Simulation summary

Pt$_{3}$TeS$_{4}$Se, neutral tellurium-on-selenium antisite defect (TeSe) in a sheet, 36 atoms per supercell | HISS | computed widest gap near the Fermi level: 2.396 eV | computed gap between filled and empty levels: 2.396 eV
AuCuSn$_{2}$ (#1), neutral tin-on-copper antisite defect (SnCu) (site 1 of 3), 24 atoms per supercell | WC | density of states within about 0.4 eV of the Fermi level: 0.378 states/eV per atom
MgMnIn4S8 (R3m) | r2SCAN meta-GGA (remark: not the ground state) | largest spin moment on one atom: 4.472 μB
Fe$_{3}$Co$_{2}$PtNi$_{6}$ (#6) | EAM (force field) (remark: doubtful: it relaxed to a cell whose proportions differ from the given one's by over 8%) | volume: 11.2 Å³/atom
1T-WSe$_{2}$ | HSE06 hybrid DFT | computed band gap: 0.00 eV [measured: WSe2 (P63/mmc): band gap = 1.35 eV (295 K, optical absorption and photoresponse)]
In3SeF7 (P3m1), sheet, 1 layer | r2SCAN+D3(BJ) | formation energy: -2.34 eV/atom
YSc3In2N6 (Amm2), neutral N vacancy (next to 2 In, 3 Sc and 1 Y), 24-atom cell, from the pure elements | PET-OMat-S+D3(BJ) (machine-learned potential) | formation energy: 2.35 eV
In$_{4}$N$_{3}$P (#156), substitutional gallium on the indium site (GaIn) (site 2 of 4), site fraction 1/16 | HSEsol | density of states within about 0.4 eV of the Fermi level: 0.064 states/eV per atom